DFT results

Experiment gives Mo3Si (Pm-3n) a volume of 14.58 Å³/atom (diffraction). Cr3Si-type trimolybdenum silicide was studied in PBE, where its volume per atom equals 14.8 Å³/atom.
MoSSe<sub>3</sub>V (space group P3m1, No. 156) was studied in PBE+D3(BJ), where its heat of formation equals -0.76 eV/atom.
SiO2 (space group P6222) (+2% biaxial strain in the (0001) plane, other dimensions held) was studied in PET-MAD-S 1.6 (machine-learned potential), where its E(ε) − E(0) equals 9.457 meV per atom and its mean in-plane stress (negative in compression) equals 5.419 GPa.
MnO<sub>4</sub>Os (space group Cmmm, No. 65) was studied in PET-OMat-S (machine-learned potential) (remark: doubtful: it relaxed to a cell whose proportions differ from the given one's by over 8%; without LO-TO splitting), where its highest-frequency Γ mode without LO–TO splitting equals 720 cm^-1.
When La3In (Pm-3m) is measured, the volume is 32.88 Å³/atom (diffraction). L12 La3In (space group Pm-3m) was studied in r2SCAN, where its volume per atom equals 32.7 Å³/atom.
Within CHGNet 0.3.0 (machine-learned potential), Ti3CN2 (space group P-3m1) (+1% biaxial strain in the (0001) plane) (remark: without LO-TO splitting) is found to have a highest-frequency Γ mode without LO–TO splitting of 562 cm^-1.
Within PBEsol, Co<sub>3</sub>Fe<sub>3</sub>Si<sub>2</sub> (space group R3m, No. 160) (-1.5% biaxial strain in the (0001) plane) is found to have a volume per atom of 10.5 Å³/atom.
CaHf<sub>2</sub>O<sub>6</sub>Sr (space group Amm2, No. 38) was studied in r2SCAN, where its volume per atom equals 13.3 Å³/atom.
ZnHgSSe (space group P3m1) was studied in HSE06@PBE, where its theoretical min. direct gap equals 1.185 eV.
Within LDA, VMo3Se8 (space group Imm2) (remark: doubtful: it includes the strain energy of another functional's geometry) is found to have a heat of formation of -0.71 eV/atom.
Within PBE+rVV10L, BeCd<sub>5</sub>S<sub>3</sub>Se<sub>3</sub> (space group P3m1, No. 156) is found to have a theoretical min. direct gap of 0.645 eV.
CGeSi<sub>2</sub> (space group P3m1, No. 156) was studied in vdW-DF, where its heat of formation equals 0.25 eV/atom.
Mg2InGa3O8 (space group R-3m) (+1.6% biaxial strain in the (0001) plane) was studied in PBEsol, where its volume per atom equals 11.3 Å³/atom.
Experimentally, ZnO (P63mc) has a volume of 11.90 Å³/atom (293 K, diffraction). zinc monoxide (ZnO) (space group P6<sub>3</sub>/mmc, No. 194) was studied in PBE+D3(BJ), where its volume per atom equals 14.3 Å³/atom.
Within rVV10, PtS<sub>2</sub>Se<sub>2</sub>W (space group C2/m, No. 12) is found to have a ρ of 7.800 g/cm^3, an avg. NN distance r<sub>NN</sub> of 2.478 Å, an a of 12.54 Å, a b-axis lattice constant of 3.549 Å, a cell length c of 6.438 Å and a conventional unit-cell parameter β of 116.8 degrees.
Within PET-MAD-S 1.6 (machine-learned potential), BGe<sub>2</sub>V (space group R3m, No. 160) (remark: without LO-TO splitting) is found to have a highest-frequency Γ mode without LO–TO splitting of 482 cm^-1.
F<sub>2</sub>GeNi<sub>2</sub>O<sub>4</sub> (space group Pnma, No. 62) was studied in r2SCAN, where its ρ equals 5.247 g/cm^3, its avg. NN distance r<sub>NN</sub> equals 1.792 Å, its a equals 9.131 Å, its b-axis lattice constant equals 8.319 Å, its cell length c equals 4.867 Å and its average nearest-neighbor distance at the 6-coordinate Ni site equals 1.911 Å.
CeNiSi2 (space group Cmcm) (-3% biaxial strain in the (001) plane) was studied in PBE+rVV10L, where its near-Fermi-level density of states (DOS, window half-width ≈ 0.2 eV) equals 1.000 states/eV per atom.
Within SevenNet-0 (machine-learned potential), Bi<sub>4</sub>BrO<sub>4</sub>P (space group C2/m, No. 12) is found to have a heat of formation of -0.93 eV/atom.
In the lab, unstrained MnS (α, Fm-3m) shows an ordered moment of 5 μB (for Mn, 4.2 K). manganous sulfide (MnS) (space group P6<sub>3</sub>/mmc, No. 194) (-3.6% uniaxial strain along [0001], other dimensions held) was studied in PBE, where its largest local spin magnetic moment μ<sub>spin</sub> equals 3.829 μ_B, its E(ε) − E(0) equals 10.38 meV per atom and its σ<sub>uniaxial</sub> (tensile > 0) equals -5.531 GPa.
Within PBE, HT-clinoenstatite magnesium metasilicate (-1% biaxial strain in the (010) plane) is found to have an E(ε) − E(0) of 1.796 meV per atom and a mean in-plane stress (negative in compression) of -2.486 GPa.
Zr4CN3 (space group Cmmm) (-0.75% biaxial strain in the (001) plane) was studied in PBE, where its near-Fermi-level density of states (DOS, window half-width ≈ 0.2 eV) equals 0.288 states/eV per atom, its E(ε) − E(0) equals 2.265 meV per atom and its mean in-plane stress (negative in compression) equals -3.798 GPa.
In experiments on FeCr2S4 (Fd-3m), the saturation moment per atom is 0.2686 μB (normal spinel, single crystal, 4.2 K, SQUID magnetometry). thiospinel iron thiochromite was studied in PBEsol (remark: not the ground state), where its total magnetic moment per atom equals 1.39 μB/atom.
Within RPBE, manganese metagermanate (MnGeO<sub>3</sub>) (space group R3c, No. 161) (-3.6% biaxial strain in the (0001) plane, other dimensions held) is found to have a theoretical min. direct gap of 0.369 eV.